Within r2SCAN+D3(BJ), In₄Ga₂As₃Sb₃ [Amm2] (pressure: 3 GPa) is found to have a near-Fermi-level density of states (DOS, window half-width ≈ 0.4 eV) of 0.268 states/eV per atom.

ordered Ta₀.₅Nb₀.₅N [Imm2] ((001) plane strained biaxially by +2.4%, remaining dimensions unchanged) was studied in PBEsol, where its mean nearest-neighbour (NN) spacing equals 2.240 Å, its smallest first-neighbour distance of niobium equals 2.239 Å and its largest Nb–ligand distance in the first coordination shell equals 2.264 Å.

Within GW (G0W0 from PBEsol), RbSbF₆ [R-3] (+1.2% (10-10) biaxial strain) is found to have a theoretical minimum direct band gap of 9.491 eV.

Within HSE06, MnSe2 [Pa-3] (spins ferromagnetic) is found to have a magnetization M of 0.3 μB per atom. In experiments on MnSe2 (P-3m1), the saturation moment per atom is 1.3 μB (monolayer, film, approximate, MBE-grown on GaSe-seeded GaAs).

Within PBE+D3(BJ), TiCl4 [P2/c] (on the lattice of HfCl4) (remark: doubtful) is found to have a reciprocal of the direction-averaged inverse hole effective mass of 3.130 m0.

Within PBEsol, A-type Y2O3 [P-3m1] (-2% biaxial strain in the (10-10) plane) is found to have a theoretical minimum direct band gap of 4.564 eV. In experiments on unstrained Y2O3 (Ia-3), the band gap is 5.5 eV.

Within MS2, the tantalum phosphide TaP [P-6m2] is found to have a near-Fermi-level density of states (DOS, window half-width ≈ 0.2 eV) of 0.141 states/eV per atom.

Within PBE, a two-dimensional (2D) nanosheet of ordered InSe₀.₅S₀.₅ (biaxially strained in plane by +2.4%) (remark: doubtful) is found to have an EA of 5.0 eV.

the cadmium zinc tin oxide CdZnSnO₄ [Imma] was studied in SevenNet-0 (machine-learned potential), where its formation energy from the elements equals -1.4 eV per atom.

Within PBEsol, ferroelectric orthorhombic HfO₂ is found to have a Hill-averaged shear modulus GH of 118.8 GPa, an E_Hill of 304.2 GPa, a Voigt-Reuss-Hill Poisson ratio ν_VRH of 0.280, a polycrystalline P-wave velocity of 6.029 km/s and a polycrystalline transverse sound velocity of 3.332 km/s. In the lab, HfO2 (P21/c) shows a shear modulus of 109.2 GPa (powder, sonic resonance at room temperature). In the lab, HfO2 (phase not stated) shows a Young's modulus of 220 GPa and a Poisson's ratio of 0.2.

the cesium indium zirconium oxide CsInZr₂O₆ [P4/mmm] was studied in r2SCAN (remark: doubtful: it includes the strain energy of another functional's geometry), where its formation energy from the elements equals -2.6 eV per atom.

Within EAM (force field), Fe₂Au₃Ni₃ intermetallic [Pmmm] is found to have an incompressibility of 136 GPa.